Computed values

Crystal & Space group & System & measured & Theory & Remark & Result \\
\hline
epsilon-InSe & P-6m2 & - & highest zone-centre phonon 226 cm⁻¹ (Raman scattering) & SevenNet-l3i5+D3(BJ) (machine-learned potential) & without LO-TO splitting & highest phonon wavenumber at q = 0 (without LO–TO splitting) 213 cm^-1 \\
ordered InSe$_{0.5}$S$_{0.5}$ & R3m & - & - & PBE+D3(BJ) & - & average volume per atom 27.7 Å3/atom \\
2H-SiC & P63mc & - & a = 3.081, c = 5.039 Å (α, wurtzite), density 3.2 g/cm³ (2H wurtzite, single crystal, X-ray density, X-ray diffraction) & PBE & - & lattice parameter along the a axis 3.091 Å; c-axis lattice parameter 5.072 Å; density ρ 3.174 g/cc; average nearest-neighbor distance 1.892 Å; shortest interatomic distance involving Si 1.892 Å \\
1T-TiSe2 & P-3m1 & - & - & r²SCAN+rVV10 & - & density of electronic states g(E) within roughly 0.2 eV on either side of the Fermi level 0.198 states/eV per atom; mean Fermi speed 3.428 10⁵ m/s \\
Pd$_{2}$Ge & P6$_{3}$/mmc & at 6 GPa & - & PBE & - & density of electronic states g(E) within roughly 0.2 eV on either side of the Fermi level 0.516 states/eV per atom \\
AlSc$_{2}$N$_{3}$ & Immm & ε$_{biax}$ = -1.5% in the (001) plane & - & r2SCAN & - & frequency of the lowest Γ-point optical mode (negative values denote imaginary frequencies) 151.9 cm^-1 \\
V$_{5}$TaN$_{6}$ & P$\bar{6}$m2 & - & - & PET-OMat-S (machine-learned potential) & without LO-TO splitting & highest phonon wavenumber at q = 0 (without LO–TO splitting) 660 cm^-1 \\
AlScInLuO$_{6}$ & R3 & - & - & MACE-MPA-0 (machine-learned potential) & - & average volume per atom 11.7 Å3/atom \\
PtNiGeSi & P4mm & - & - & PBEsol & - & mean Fermi speed 6.291 10⁵ m/s \\
GeBi$_{2}$Se$_{2}$Te$_{2}$ & Imm2 & - & - & PET-OMat-S (machine-learned potential) & - & average volume per atom 32.5 Å3/atom \\
SnHfSrBaO$_{6}$ & P4/n & - & - & PBE & doubtful & hole eff. mass (directional harmonic avg.) 1.879 m_0 \\
Zn$_{2}$HfSr & P4/mmm & uniaxial [001] strain of -2% & - & PBE & - & density of electronic states g(E) within roughly 0.2 eV on either side of the Fermi level 0.647 states/eV per atom; E$_{strained}$ − E$_{unstrained}$ 1.709 meV/atom; uniaxial stress (tension positive) -1.074 GPa \\
SiO$_{2}$ & P6$_{2}$22 & ε$_{biax}$ = +2% in the (10$\bar{1}$0) plane & - & BKS (force field) & - & E$_{strained}$ − E$_{unstrained}$ 7.972 meV/atom; mean biaxial stress (tension positive) 4.601 GPa \\
WSi2 & P6/mmm & - & WSi2 (C11 tetragonal, I4/mmm): formation enthalpy -22 kcal/mol & PBE & - & ΔH$_{f}$ 0.34 eV per atom \\
TaSbV$_{2}$O$_{10}$ & P4 & - & - & SevenNet-l3i5 (machine-learned potential) & doubtful & frequency of the lowest Γ-point optical mode (negative values denote imaginary frequencies) 19.32 cm^-1 \\
m-HfO$_{2}$ & - & - & smallest direct gap 5.61 eV (monoclinic, powder, 300 K, diffuse reflectance) & PBE & - & calculated minimum direct band gap 4.113 eV \\
Ga$_{2}$InLuO$_{6}$ & P$\bar{3}$m1 & - & - & SevenNet-l3i5 (machine-learned potential) & - & bulk modulus B 167 GPa \\
hcp Ag & - & ε$_{biax}$ = +1.5% in the (0001) plane & unstrained Ag (P63/mmc): volume 17.81 Å³/atom (diffraction) & SCC-DFTB (tight binding) & - & average volume per atom 19.5 Å3/atom \\
Nd2O2Se & P-3m1 & - & a = 3.975, c = 6.985 Å (diffraction) & PBEsol & - & density ρ 7.196 g/cc; average nearest-neighbor distance 2.457 Å; lattice parameter along the a axis 3.921 Å; c-axis lattice parameter 6.923 Å; ⟨d$_{NN}$⟩ (Nd site, 4-fold coordination) 2.336 Å \\
Al$_{5}$Ni & Amm2 & - & - & AM05 & - & density of electronic states g(E) within roughly 0.2 eV on either side of the Fermi level 0.436 states/eV per atom \\
ordered Mg$_{0.375}$Zn$_{0.625}$O & P3m1 & P3m1 configuration, 38% heteroatomic pairs & - & rigid-ion Morse (force field) & - & energy relative to the P3m1 ordering with 12% unlike pairs -0.247 meV/atom \\
tetragonal WO$_{3}$ & P4/ncc & - & volume 13.74 Å³/atom (diffraction) & PBEsol & - & average volume per atom 13.6 Å3/atom \\
W4S7Te & P3m1 & - & - & GFN1-xTB (tight binding) & - & average volume per atom 17.3 Å3/atom \\
ordered HgSe$_{0.8}$Te$_{0.2}$ & I$\bar{4}$m2 & - & - & PET-OMat-S (machine-learned potential) & - & average volume per atom 32.0 Å3/atom \\
MoO$_{3}$ & - & isolated sheet, in-plane strain: -2%, biaxial & - & LDA & - & ionization potential (IP) 8.66 eV \\
Ga2TeSe & P63mc & - & - & rev-vdW-DF2 & - & average volume per atom 27.9 Å3/atom \\
CuInTe2 & P3m1 & - & - & PBE & - & average nearest-neighbor distance 2.668 Å; lattice parameter along the a axis 4.422 Å; c-axis lattice parameter 7.337 Å; ⟨d$_{NN}$⟩ (Te site, 4-fold coordination) 2.746 Å \\
Ni$_{4}$Pd$_{2}$Pt$_{3}$Fe$_{3}$ & Pmm2 & - & - & EAM (force field) & - & average volume per atom 12.6 Å3/atom \\
WSiC$_{2}$ & P3m1 & - & - & PET-OMat-S (machine-learned potential) & - & average volume per atom 11.7 Å3/atom \\
ordered Fe$_{3}$Ge$_{0.5}$Si$_{0.5}$ & P4/mmm & ε$_{biax}$ = -1% in the (001) plane & - & SevenNet-0 (machine-learned potential) & - & average volume per atom 11.7 Å3/atom \\
H$_{2}$YGaO$_{4}$ & Pm & - & - & PBE & - & average volume per atom 10.0 Å3/atom \\
B2 RuNb & Pm$\bar{3}$m & - & - & AM05 & - & density of electronic states g(E) within roughly 0.2 eV on either side of the Fermi level 1.519 states/eV per atom; mean Fermi speed 3.319 10⁵ m/s \\